{"formula": "SmBiW2O9", "sg": "Pnma", "xc": "revPBE", "enthalpy of formation [eV per atom]": -2.18}
{"formula": "K2Te", "sg": "Fm-3m", "xc": "r2SCAN+D3", "theoretical smallest direct band-gap energy E_g,dir [eV]": 2.72}
{"formula": "griceite (lithium fluoride)", "xc": "r2SCAN+rVV10", "cohesive energy E_coh [eV per atom]": 4.46, "experimental value": "cohesive energy = 849 kJ/mol (298 K, enthalpy of atomization at 25 C)"}
{"formula": "RbBa2P5O15", "sg": "No. 7", "xc": "r2SCAN0", "enthalpy of formation [eV per atom]": -2.73}
{"formula": "ilmenite FeTiO3", "sg": "R-3", "xc": "HSE06+D3", "remark": "D3 may have made this false", "mean atomic volume [Å^3/atom]": 10.3, "experimental value": "volume = 10.53 Å³/atom (diffraction)"}
{"formula": "LaTi2Al20", "sg": "No. 227", "xc": "r2SCAN0", "net magnetic moment μ [Bohr magnetons per atom]": 0.00}
{"formula": "HoAu2", "sg": "No. 139", "xc": "OFR2", "lattice constant a [Å]": 3.673, "lattice constant c [Å]": 8.894, "experimental value": "a = 3.676, c = 8.934 Å (CaC2 type)"}
{"formula": "α-ThSi2-type LaSi2", "sg": "I41/amd", "xc": "vdW-DF3-opt2", "lattice constant a [Å]": 4.310, "lattice constant c [Å]": 13.865, "experimental value": "a = 4.31 Å"}
{"formula": "CoTiO3 (cobalt metatitanate)", "sg": "No. 148", "xc": "PBEsol", "theoretical band gap E_g [eV]": 0.00, "experimental value": "band gap = 2.25 eV"}
{"formula": "KIn(TeO3)2", "sg": "No. 62", "xc": "HSE06", "lattice constant a [Å]": 13.496, "b-axis lattice constant [Å]": 5.833, "lattice constant c [Å]": 8.480, "experimental value": "a = 13.304, b = 5.834, c = 8.251 Å (298 K, diffraction, on the paper's own axes)"}
{"formula": "full-Heusler Fe2MnSi", "xc": "r2SCAN", "cohesive energy E_coh [eV per atom]": 4.49}
{"formula": "Cs2Ba3(P2O7)2", "sg": "P212121", "xc": "PBEsol", "mean atomic volume [Å^3/atom]": 17.5, "experimental value": "volume = 17.60 Å³/atom (296 K, diffraction)"}